At the revPBE level, Pb2ZrTiO6 (P4mm) (remark: doubtful: it includes the strain energy of another functional's geometry) shows an energy of formation of -2.24 eV per atom. At the DFT-PBE level, Li2NiP2O7 (Imma) (remark: doubtful) shows a hole mass (harmonic mean over directions) of 2.682 m_e. According to WC, Al3PAsSb (Imm2) has a calculated band gap of 1.05 eV. At the PBE+D3(BJ) level, Sn2S3Se (P3m1) (+1.5% biaxial strain in the (11-20) plane) shows an energy relative to the unstrained cell of 2.493 meV/atom and a mean in-plane stress, positive in tension of 1.133 GPa. At the PET-OMat-S (machine-learned potential) level, Ti2Ta2Ru5Ni (P4mm) (-2.4% uniaxial strain along [100]) shows a volume of 14.7 Å³ per atom. According to MACE-MPA-0 (machine-learned potential), TiHf3C3N (R3m) (+1% biaxial strain in the (0001) plane, other dimensions held) has an energy relative to the unstrained cell of 4.958 meV/atom and a mean in-plane stress, positive in tension of 6.584 GPa. According to MACE-MPA-0 (machine-learned potential), Y2NiO4 (I4/mmm) (remark: without LO-TO splitting) has a top optical phonon of 505 cm⁻¹. At the PBE+D3(BJ) level, SnGe (Pmma) (+0.75% shear strain between [100] and [010]) shows an energy relative to the unstrained cell of 0.108 meV/atom and a shear stress of 0.152 GPa. At the DFT-PBEsol level, a sheet of InScSTe2 (-1% biaxial strain in its plane) shows a lowest optical phonon at the zone centre (negative if imaginary) of 25.22 cm⁻¹. According to HSE06@PBE, MoWS4 (P-6m2) has a calculated band gap of 1.41 eV. Experiment gives MoWS4 (alloy, P63/mmc) a band gap of 1.4 eV (photoluminescence at ambient conditions). At the DFT-PBEsol level, LiGa3 (Pm-3m) shows a Poisson's ratio (Hill average) of 0.317, a longitudinal speed of sound in a polycrystal of 3.954 km/s, a transverse speed of sound in a polycrystal of 2.046 km/s and an elastic Debye temperature of 269.6 K. According to PET-OMat-S (machine-learned potential), FePtPd (P3m1) (remark: not the ground state) has a volume of 14.5 Å³ per atom. At the DFT-PBE level, Ca2AsF (R-3m) shows a volume of 22.6 Å³ per atom. At the AM05 level, InGa5As2Sb4 (P3m1) (remark: doubtful: it includes the strain energy of another functional's geometry) shows an energy of formation of -0.17 eV per atom. At the r²SCAN+SOC level, ZnPbS2 (P4/nmm) (at 2 GPa) shows a density of states within about 0.2 eV of the Fermi level of 0.183 states/eV per atom. According to DFT-PBEsol, SnSi7C8 (P3m1) (-1% uniaxial strain along [0001]) has a mean transverse strain of 0.114 %. According to MACE-MPA-0 (machine-learned potential), BaAl2 (Fd-3m) has a longitudinal speed of sound in a polycrystal of 4.261 km/s, a transverse speed of sound in a polycrystal of 2.728 km/s and an elastic Debye temperature of 301.8 K. At the PBE+U level, orthorhombic perovskite LuCoO3 shows a lattice constant a of 5.434 Å, a lattice constant b of 7.299 Å and a lattice constant c of 5.067 Å. In the lab, LuCoO3 (Pnma) shows a = 5.416, b = 7.294, c = 5.067 Å (diffraction, on the paper's own axes). According to DFT-PBEsol, YAg3C (Pm-3m) has a lowest optical phonon at the zone centre (negative if imaginary) of -45.96 cm⁻¹. At the RPBE level, BaTaO3 (Pm-3m) shows a volume of 14.4 Å³ per atom. At the TPSS level, SrAg2ZrSn2 (R3m) shows a calculated band gap of 0.00 eV. According to PET-OMat-S (machine-learned potential), Ti3Pd3GeSi2 (P-62m) (remark: without LO-TO splitting) has a top optical phonon of 369 cm⁻¹. According to DFT (LDA), PdNi (Imma) has a net moment of 0.53 μB per atom. According to DFT-r2SCAN, AgCuSe (Cmcm) (remark: without LO-TO splitting) has a top optical phonon of 219 cm⁻¹.